Calculated properties

Crystal, Space group, System, Method, Remark, Result, observed
VTiHfN4, "Cmc21, orthorhombic", -, PET-OMat-S (machine-learned potential), -, B_0 197 GPa, -
TiNb2N3, "Immm, orthorhombic", under biaxial strain of +1.5% in the (100) plane, r2SCAN+D3(BJ), -, density of states N(E) averaged over approximately E_F ± 0.2 eV 0.413 states/eV per atom; energy relative to the unstrained structure 8.099 meV per atom; ⟨σ_∥⟩ (tension positive) 8.258 GPa, -
Hg2BaP2, "P-3m1, trigonal", in the RaHg2P2 lattice, r2SCAN+rVV10, -, theoretical E_gap 0.00 eV, -
Nb2FeLaO7Br, "P4/mmm, tetragonal", -, DFT-PBEsol, -, ΔE_f -2.56 eV atom⁻¹, -
AuCuCs2I6, "I4/mmm, tetragonal", -, DFT (LDA), -, "theoretical direct gap E_g,dir 1.023 eV", -
NbIrSi, F-43m, -, DFT-PBEsol, without LO-TO splitting, maximum zone-center phonon frequency (no LO-TO splitting) 286 1/cm, -
GaAgS2, "P3m1, trigonal", +1.5% [11-20] uniaxial strain, DFT-PBEsol, -, volume per atom 18.4 Å³/atom, unstrained GaAgS2 (I-42d): volume 21.30 Å³/atom (diffraction)
InSeS, "C2/m, monoclinic", -, PET-MAD-S 1.6+D3(BJ) (machine-learned potential), without LO-TO splitting, maximum zone-center phonon frequency (no LO-TO splitting) 325 1/cm, -
Pt4Y3As4, "Immm, orthorhombic", -, PET-OMat-S (machine-learned potential), -, volume per atom 20.0 Å³/atom, -
Sn2NaAs2, "R-3m, rhombohedral", +0.75% [1-100] uniaxial strain, PET-MAD-S 1.6 (machine-learned potential), -, volume per atom 25.7 Å³/atom, unstrained Sn2NaAs2 (R-3m): volume 25.55 Å³/atom (diffraction)
Co2Rh2Ru3, "C2/m, monoclinic", -, N12, -, density of states N(E) averaged over approximately E_F ± 0.2 eV 1.356 states/eV per atom; spin polarisation near the Fermi level -5.16 %; maximum local spin moment 0.882 Bohr magnetons, -
ordered Ta0.5Nb0.5Co3, "Pmm2, orthorhombic", -, DFT-r2SCAN, -, lattice constant a 4.206 Å; unit-cell edge length b 4.979 Å; c 4.684 Å; density 10.62 g/cm³; mean nearest-neighbour distance 2.447 Å, -
IrMn3, "I4/mmm, tetragonal", under biaxial strain of +1.2% in the (001) plane, DFT-PBEsol, -, lattice constant a 3.615 Å; c 14.13 Å; density 12.84 g/cm³; mean nearest-neighbour distance 2.512 Å; shortest Ir nearest-neighbour distance 2.521 Å; maximum distance from Ir to its first-shell neighbors 2.557 Å, "unstrained IrMn3 (L12 (AuCu3 type), Pm-3m): density 11070 kg/m³"
GaInCu2Te4, "I-42m, tetragonal", -, PET-OMat-S (machine-learned potential), -, Hill-averaged shear modulus G_H 20.19 GPa; aggregate Young's modulus Y (VRH) 52.74 GPa; second-order elastic constant C11 62.92 GPa; second-order elastic constant C12 37.03 GPa; second-order elastic constant C13 37.26 GPa; second-order elastic constant C33 59.63 GPa, -
Sr2SH2, "P-3m1, trigonal", [1-100]–[0001] shear strain: +2.25%, vdW-DF-cx, -, theoretical E_gap 1.91 eV, -
hcp Ni, "P63/mmc, hexagonal", +3% [0001] uniaxial strain, r2SCAN-L, -, total magnetic moment per atom 0.65 μB per atom, "unstrained Ni (fcc, Fm-3m): saturation moment per atom 0.6 μB"